Simulation summary

Crystal  Space group  Case  lab value  Method  Remark  Result
LuScSi2O7  C2, monoclinic  -  -  HSEsol  -  calculated lowest direct bandgap 6.483 eV
PbZn2SeTe2  Imm2  -  -  LDA  doubtful  orientationally averaged effective hole mass (harmonic average) 0.484 m0
AgCu3Mn2F12  Cmmm, orthorhombic  -  -  PBE+U  -  net magnetic moment μ 0.33 μ_B/atom
CrMoN2  P-3m1, trigonal  (0001) plane strained biaxially by +1%  -  PW91  -  near-Fermi-level density of states (DOS, window half-width ≈ 0.2 eV) 0.663 states/eV per atom; average Fermi velocity 4.392 10⁵ m/s
WSeTe  -  sheet  -  r²SCAN  without LO-TO splitting  highest optical phonon frequency at Γ 282 cm⁻¹
rock salt barium sulfide  -  -  -  MACE-MPA-0+D3(BJ) (machine-learned potential)  -  isotropic shear modulus μ (Hill approximation) 26.63 GPa; Young's modulus (Voigt–Reuss–Hill average) 66.89 GPa; second-order elastic constant C11 99.50 GPa; second-order elastic constant C12 18.72 GPa; second-order elastic constant C44 20.03 GPa; ν_VRH 0.256
simple cubic bismuth  Pm-3m, cubic  -  -  r²SCAN  doubtful  average Fermi velocity 17.57 10⁵ m/s
beta-gallium selenide  -  -2.25% biaxial strain in (0001), no Poisson relaxation  unstrained GaSe (P63/mmc): band gap 2.0 eV  r²SCAN0  -  calculated band gap 2.80 eV
lanthanum yttrium oxide  P-3m1, trigonal  (10-10) plane strained biaxially by +0.5%  -  MACE-MPA-0 (machine-learned potential)  -  lowest Γ-point phonon frequency excluding acoustic modes (imaginary reported as negative) 66.18 cm⁻¹
W3NbSe3Te5  Pm  -  -  r²SCAN+D3(BJ)  -  Nb-site bond length averaged over the 8 nearest neighbours 2.792 Å
Al3B4N7  Cm, monoclinic  at 2 GPa  -  HSE06@PBE  -  calculated band gap 3.99 eV
BaMgSeTe  R3m, rhombohedral  -  -  SevenNet-l3i5+D3(BJ) (machine-learned potential)  -  lowest Γ-point phonon frequency excluding acoustic modes (imaginary reported as negative) 76.33 cm⁻¹
SiGe  P-6m2  -  -  r²SCAN  -  second-order elastic constant C33 201.9 GPa; second-order elastic constant C44 48.93 GPa; ν_VRH 0.212; hardness (Vickers, empirical estimate) 9.093 GPa; polycrystalline longitudinal elastic wave velocity v_l 6.506 km s⁻¹; S-wave velocity of the polycrystalline material 3.931 km s⁻¹
SiZrO4  P-4m2, tetragonal  at 3 GPa  SiZrO4 (I41/amd) at ambient pressure: volume 10.94 Å³/atom (diffraction)  SevenNet-l3i5 (machine-learned potential)  -  volume per atom 10.3 Å^3/atom
WAg  Cmmm, orthorhombic  -  -  PBE  -  enthalpy of formation 0.66 eV atom⁻¹
scandium nitride  Fm-3m, cubic  at 9 GPa  ScN (Fm-3m): highest zone-centre phonon 340.7 cm⁻¹ (film, spectroscopic ellipsometry)  AM05  without LO-TO splitting  highest optical phonon frequency at Γ 343 cm⁻¹
Ti5NiBSi2  Amm2, orthorhombic  +2% biaxial strain in (001), no Poisson relaxation  -  PBEsol  doubtful  strain energy 12.32 meV atom⁻¹
Ga5AlP6  Cm, monoclinic  +2.25% shear, axes [001] and [010]  -  PBEsol  -  strain energy 1.845 meV atom⁻¹; shearing stress 1.236 GPa
HfTi6N7  I4/mmm, tetragonal  -  -  PET-OMat-S (machine-learned potential)  without LO-TO splitting  highest optical phonon frequency at Γ 603 cm⁻¹
AgLiSe  P4/mmm, tetragonal  -  -  PBEsol  without LO-TO splitting  highest optical phonon frequency at Γ 282 cm⁻¹
ordered W0.25Mo0.75C  Pmm2, orthorhombic  -  -  r²SCAN  -  maximum distance from C to its first-shell neighbors 2.202 Å
rhombohedral chromium(III) chloride  R-3, rhombohedral  -  saturation moment per atom 0.75 μB (rhombohedral low-temperature phase, in a saturating field, 2 K, magnetization)  rVV10  -  net magnetic moment μ 0.75 μ_B/atom
titanium orthosilicate  P-3m1, trigonal  -  -  rigid-ion Morse (force field)  -  K_0 107 GPa
Pb2CuIn  P4/mmm, tetragonal  -  -  MACE-MPA-0 (machine-learned potential)  -  K_0 43 GPa
ordered In0.5Ga0.5Te  -  2D sheet  -  PET-OMAD-S+D3(BJ) (machine-learned potential)  without LO-TO splitting  highest optical phonon frequency at Γ 248 cm⁻¹
WHfS3Se  P3m1  -  -  r²SCAN+D3(BJ)  -  volume per atom 20.5 Å^3/atom
K2ReCl3Br3  R3m, rhombohedral  -  -  PBE  -  net magnetic moment μ 0.33 μ_B/atom
NaMnAs  P4/nmm, tetragonal  -  volume 20.87 Å³/atom (diffraction)  r²SCAN  -  volume per atom 20.5 Å^3/atom
ordered Ba0.5Sr0.5TiO3  P4/mmm, tetragonal  at 3 GPa  -  PET-MAD-S 1.6 (machine-learned potential)  -  volume per atom 12.1 Å^3/atom
ordered W0.75Mo0.25S2  Imm2, orthorhombic  -  W0.75Mo0.25S2 (alloy, P63/mmc): band gap 2.27 eV (1 layer, 300 K, scanning tunnelling spectroscopy)  HSE06  -  calculated lowest direct bandgap 2.095 eV
ordered PtSb0.5As0.5  P-6m2, hexagonal  (0001) plane strained biaxially by -2%  -  PBEsol  doubtful: the average over energy may be far from the value at the Fermi level itself, and can even change the other way  near-Fermi-level density of states (DOS, window half-width ≈ 0.2 eV) 0.502 states/eV per atom
MoSeO6  Pmn21, orthorhombic  in the MoTeO6 lattice  -  PBE  doubtful  near-Fermi-level density of states (DOS, window half-width ≈ 0.4 eV) 0.346 states/eV per atom